Computed values

Formula	Space group	System	Method	Volume [Å³/atom]	lab value
tetragonal Tl5Sn3	P4/mmm	-	optB88-vdW	31	-
triclinic C14H10N4O4	P-1	-1.6% uniaxial strain along [100]	HSE06+D3(BJ)	10	unstrained C14H10N4O4 (P-1): volume 10.53 Å³/atom (298 K, diffraction)
Y6Al2O	Fm-3m	-	MACE-MPA-0 (machine-learned potential)	25	-
tetragonal UFe2P2	P4/nmm	+0.5% biaxial strain in the (001) plane	DFT (PBEsol)	13	-
trigonal Zr6Ge2N	P-31m	+1% biaxial strain in the (11-20) plane	DFT (r2SCAN)	21	-
rhombohedral Cu3Ni2AgIn2	R3m	-	DFT (PBEsol)	14	-
rhombohedral Ti3WC2N2	R-3m	-	N12	10	-
monoclinic Sc5HfN5	C2/m	at 6 GPa	MACE-MPA-0 (machine-learned potential)	12	-
orthorhombic AgCu4PdSn2	Pmm2	-	DFT (r2SCAN)	15	-
Cs2NaYbI6	Fm-3m	-	mBEEF	46	-
tetragonal Sc3NiZn2	P4/mmm	-	DFT (PBEsol)	17	-
Pt10PbGe	Pmmm	-	hybrid DFT (HSE06)	16	-
monoclinic C2H3AuClN	P21/m	at 1.5 GPa	HSE06+D3(BJ)	13	-
orthorhombic HCdOF	Pmn21	-	hybrid DFT (HSE06)	12	-
C2H6Zn	P21/c	at 2 GPa	r²SCAN+rVV10	8	-
TiAl3-type Pd3In	I4/mmm	-	vdW-DF	17	-
MgGeO3	R3	-	DFT (r2SCAN)	10	MgGeO3 (C2/c): volume 10.88 Å³/atom (293 K, diffraction)
Mg4Te2I3Br	Cm	-	r²SCAN+D3(BJ)-ATM	30	-
trigonal Ti10Si6C	P-31m	-	DFT (r2SCAN)	14	-
orthorhombic TaMoCo3Al3	Pmm2	-	SevenNet-0 (machine-learned potential)	14	-
triclinic TiVMn2S8	P-1	-	rVV10	18	-
YAg	Cmcm	-	hybrid DFT (HSE06)	25	YAg (Pm-3m): volume 23.52 Å³/atom (diffraction)
tetragonal CaYPd4Si2P2	P4mm	+3% uniaxial strain along [110]	SCAN	17	-
ScS	P63/mmc	-	rev-vdW-DF2	18	ScS (Fm-3m): volume 17.23 Å³/atom (diffraction)